Calculated properties

When RuSn2 [I4/mcm] (at 15 GPa) is calculated with PET-MAD-S 1.6 (machine-learned potential), the mean atomic volume is 18 A^3/atom. As measured, RuSn2 (I4/mcm) at ambient pressure has a volume of 19.37 Å³/atom (diffraction).
When Hf2CSi [#166] (+1% (0001) biaxial strain) is calculated with PBE, the mean atomic volume is 16 A^3/atom.
When cubic RbNiF3 [Pm-3m] is calculated with PBE, the mean atomic volume is 14 A^3/atom. Measurements on RbNiF3 (P63/mmc) find a volume of 14.09 Å³/atom (diffraction).
When Li2TaOsO6 [#146] (+2.4% (0001) biaxial strain) is calculated with PBE, the mean atomic volume is 11 A^3/atom.
When SbFeO2F2 [#15] (-1% (100) biaxial strain) is calculated with SevenNet-0 (machine-learned potential), the mean atomic volume is 14 A^3/atom. When unstrained SbFeO2F2 (C2/c) is measured, the volume is 13.15 Å³/atom (293 K, diffraction).
When GaInO3 [R32] is calculated with SevenNet-0 (machine-learned potential), the mean atomic volume is 12 A^3/atom. Experimentally, GaInO3 (P63/mmc) has a volume of 11.42 Å³/atom (diffraction).
We ran LDA on CuAl3 [#221] and found that its mean atomic volume is 14 A^3/atom.
We ran PBE+D3(BJ) on MoVS4 [#187] (-1.6% (0001) biaxial strain) and found that its mean atomic volume is 16 A^3/atom.
When PbGe3O8 [#65] is calculated with PBEsol, the mean atomic volume is 11 A^3/atom.
We ran PET-OMat-S (machine-learned potential) on Au8O3S [#111] and found that its mean atomic volume is 20 A^3/atom.
When Cs2CuScCl6 [P-3m1] is calculated with PBE+U, the mean atomic volume is 30 A^3/atom.
We ran PET-OMAD-S (machine-learned potential) on BAl3Sb4 [#25] and found that its mean atomic volume is 26 A^3/atom.
When Li4CuCoO4 [#10] (-1% (001) biaxial strain) is calculated with MACE-MPA-0 (machine-learned potential), the mean atomic volume is 10 A^3/atom.
We ran revTPSS on PaN [#186] and found that its mean atomic volume is 18 A^3/atom.
When ordered Sn2Al0.5In0.5N [#187] is calculated with r²SCAN, the mean atomic volume is 20 A^3/atom.
When Ti2Nb [#164] is calculated with PET-OMat-S (machine-learned potential), the mean atomic volume is 18 A^3/atom.